Calculated properties

CdZrH₆ (R3̄m) by SevenNet-l3i5 (machine-learned potential) → lowest zone-center optical phonon frequency (negative if imaginary) -328.3 cm-1
Ti3VO8 (Cmmm), -2.4% biaxial strain in the (100) plane by MACE-MPA-0 (machine-learned potential) → total energy per atom referenced to zero strain 21.36 meV atom⁻¹, average in-plane stress (tensile positive) -14.08 GPa
Ru₃Ge (Pm3̄m) by PET-OMat-S (machine-learned potential) → lowest zone-center optical phonon frequency (negative if imaginary) -87.95 cm-1
W₃Mo₅N₈ (P6̄m2), under 20 GPa pressure by r2SCAN → average volume per atom 9.6 Å3/atom
HfSnSe₄, ultrathin sheet by HSE03 (remark: doubtful: the step to a band edge, which was taken from another method's bands, may not hold here) → workfunction 6.11 eV
TiSn₃S₈ (R3̄m) by PBEsol → hole conductivity effective mass (directional harmonic mean) 0.800 mₑ
Li₂CO₃ (C2/m) by HSE06@PBE → calculated lowest direct bandgap 6.804 eV; vs experiment: Li2CO3 (C2/c): optical gap 7.5 eV (roughly, between 7.1 and 7.6 eV by the onset's assumed shape, at 295 K, by reflection electron energy loss spectroscopy)
LiMgPdAu (F4̄3m) by PBE (remark: without LO-TO splitting) → ω_max(Γ) 348 cm-1
ZnAl₂SnO₆ (P3̄m1), -2% biaxial strain parallel to (0001) by PBE+D3(BJ) (remark: without LO-TO splitting) → ω_max(Γ) 899 cm-1
YSc₂InN₄ (R3̄m), uniaxial strain ∥ [0001]: -1.2% by PET-MAD-S 1.6+D3(BJ) (machine-learned potential) → average volume per atom 12.2 Å3/atom
Cu₂SSe (P3m1), +1% biaxial strain parallel to (0001) by PBEsol → unit-cell edge length a 3.873 Å, unit-cell parameter c 16.74 Å, theoretical density 5.456 g/cm3, nearest-neighbor distance averaged over all atoms 2.280 Å, smallest first-neighbour distance of selenium 2.260 Å, maximum distance from Se to its first-shell neighbors 2.393 Å
HfTiO₄ (Pc), uniaxial strain ∥ [010]: +3.6% by PBE → unit-cell edge length a 4.959 Å, unit-cell edge length b 5.164 Å, unit-cell parameter c 5.282 Å, theoretical density 7.212 g/cm3, nearest-neighbor distance averaged over all atoms 1.937 Å, smallest first-neighbour distance of oxygen 1.852 Å; vs experiment: unstrained HfTiO4 (Pbcn): density 7.21 g/cm³
In3AlN2P2 (P3m1) by PBE → formation enthalpy -0.01 eV per atom
Ag₂MnSnO₄ (Pc) by PBE+U → highest spin moment of any atom 4.550 μB
Fe2PdMn (P3m1) by PBEsol (remark: not the ground state; doubtful) → average DOS within approximately ±0.2 eV of the Fermi level 1.250 states/eV per atom, average Fermi velocity 2.698 10⁵ m/s, spin polarization near the Fermi level -5.87 %, highest spin moment of any atom 2.020 μB
ThO2 (Fm-3m), +2% biaxial strain in the (001) plane by PBEsol+D3(BJ)-ATM → lowest zone-center optical phonon frequency (negative if imaginary) 267.0 cm-1, average electronic part of the relative permittivity 4.903, long-wavelength index of refraction (isotropic average) 2.214, birefringence (n_e − n_o) -0.036; vs experiment: unstrained ThO2 (Fm-3m): electronic permittivity 4.3 (square of refractive index above lattice frequencies), refractive index 2.07 (single crystal, at 589.3 nm)
WS2 (P63/mmc), +2.4% biaxial strain in the (0001) plane by r²SCAN+D3(BJ)-ATM → average volume per atom 18.9 Å3/atom; vs experiment: unstrained WS2 (P63/mmc): volume 17.68 Å³/atom (diffraction)
Pb₃GeSSe₂Te, ultrathin sheet, uniaxial strain of -0.75% parallel to the shortest primitive vector by PBE (remark: doubtful) → electron affinity χ 3.52 eV
Hg₂Zn₃S₄Se (R3m) by PET-MAD-S 1.6 (machine-learned potential) (remark: without LO-TO splitting) → ω_max(Γ) 329 cm-1
wurtzite AlN (P63mc), +0.75% shear strain between [0001] and [1-100] by PBEsol → lowest zone-center optical phonon frequency (negative if imaginary) 235.5 cm-1, average electronic part of the relative permittivity 4.564, long-wavelength index of refraction (isotropic average) 2.136; vs experiment: unstrained AlN (P63mc): electronic permittivity 4.6, refractive index 2.11 (at 1550 nm, 300 K)
Ti₂SiGe (P6̄m2), -0.8% biaxial strain parallel to (0001) by optB88-vdW → average volume per atom 17.7 Å3/atom
TaWMo₂N₄ (P3m1), uniaxial strain ∥ [0001]: -1% by PET-OMat-S (machine-learned potential) → average volume per atom 10.3 Å3/atom
Al4Se3S (P3m1), -1.5% biaxial strain in the (0001) plane by PBEsol+D3 → total energy per atom referenced to zero strain 4.083 meV atom⁻¹, average in-plane stress (tensile positive) -1.899 GPa
AuGa₃ (P6₃/mmc) by r²SCAN+D4 (remark: doubtful: it includes the strain energy of another functional's geometry) → formation enthalpy 0.08 eV per atom
fcc Ta by PBEsol → average DOS within approximately ±0.2 eV of the Fermi level 1.199 states/eV per atom, average Fermi velocity 5.731 10⁵ m/s, relative energy vs. the P42/mnm polymorph 253.2 meV atom⁻¹
PbSi5C6 (P31m) by PBEsol → calculated lowest direct bandgap 2.458 eV
Mg₃ZnO₄ (P4/mmm) by LDA → average volume per atom 9.1 Å3/atom
ferroelectric orthorhombic HfO₂, -1% biaxial strain parallel to (001) by PBEsol (remark: doubtful) → total energy per atom referenced to zero strain 3.663 meV atom⁻¹
PdRuSi (P6̄2m) by WC → average DOS within approximately ±0.2 eV of the Fermi level 0.903 states/eV per atom, spin polarization near the Fermi level -8.08 %, highest spin moment of any atom 0.189 μB
FeSe, sheet, +2% uniaxial strain along a shortest lattice vector by MACE-MPA-0 (machine-learned potential) → lowest zone-center optical phonon frequency (negative if imaginary) 105.3 cm-1
alpha-Li₂O, under 3 GPa pressure by PBEsol → hole conductivity effective mass (directional harmonic mean) 1.297 mₑ
Pb₇Se₆Te (C2/m) by LDA (remark: without LO-TO splitting) → ω_max(Γ) 143 cm-1